First-principles data

Task: estimate the PBEsol result for orthorhombic ZrZnPbAl [Pmmm] (-2.4% equibiaxial strain in (001)).
Answer: calculated band gap Eg 0.00 eV

Q: What does r2SCAN give for rhombohedral ScCr2AlO6 [R3]?
A: The single-crystal elastic constant C44 is 131.6 GPa, the largest single-site spin moment (m_max) is 2.592 μ_B, the atomic orbital magnetic moment (most magnetic element) is -0.022 μ_B, the νH is 0.282, the aggregate compressional wave velocity VP is 9.151 km/s and the vt (polycrystal) is 5.044 km/s.

Task: estimate the r2SCAN result for Ta4VCr5 [P4/mmm].
Answer: density of states within about 0.2 eV of the Fermi energy 1.009 states/eV per atom

Q: What does PBEsol give for Ge2MnSe4 [C2/m] (spins parallel)?
A: The net spin moment is 0.47 μB/atom.

Q: What does PBEsol give for rhombohedral Ta2TiCo9 [R3m]?
A: The ΔHf is -0.28 eV/atom.

Task: estimate the HSE06 result for monoclinic Pt2F5 [C2/c].
Answer: calculated band gap Eg 0.00 eV

Q: What does PBEsol give for orthorhombic Co6Zn3Al2Ga [Cmmm]?
A: The Debye temperature from elastic constants is 522.5 K.

Task: estimate the PBEsol result for K2NaGeOF5 [I4mm] (+2.25% biaxial strain in the (110) plane).
Answer: me* 0.57 m0

Q: What does PBEsol give for trigonal barium titanium selenide (BaTiSe3) [P3m1] (remark: doubtful)?
A: The average electronic part of the relative permittivity is 15.68 and the direction-averaged n(0) is 3.960.
Experiment gives BaTiSe3 (P31c) a refractive index of 3.2 (in the basal plane, polarised FTIR with ellipsometry).

Q: What does rev-vdW-DF2 give for WMo3Se8 [P-6m2] (-3% biaxial strain in the (0001) plane, other dimensions held)?
A: The calculated smallest direct gap is 1.505 eV.

Task: estimate the PBEsol result for tetragonal Zr2Pd2InP [I-42d] (+1.5% equibiaxial strain in (100)).
Answer: mean atomic volume 19.6 A^3/atom

Q: What does r2SCAN give for rhombohedral Zr3TaMn8 [R3m] (in the ferromagnetic phase)?
A: The density of states within about 0.4 eV of the Fermi energy is 0.916 states/eV per atom, the spin polarization near the Fermi level is 29.86 % and the largest single-site spin moment (m_max) is 1.913 μ_B.

Q: What does r2SCAN give for trigonal Hg2Be4S3Se3 [P3m1]?
A: The mean atomic volume is 19.4 A^3/atom.

Task: estimate the r2SCAN+rVV10 result for trigonal HfTiVSe6 [P3m1].
Answer: calculated band gap Eg 0.00 eV

Task: estimate the r2SCAN+rVV10 result for hexagonal PtIr3Ge2 [P-6m2].
Answer: density of states within about 0.2 eV of the Fermi energy 0.382 states/eV per atom

Task: estimate the GW (G₀W₀@r2SCAN) result for rhombohedral MgSiCl6 [R-3].
Answer: calculated band gap Eg 5.88 eV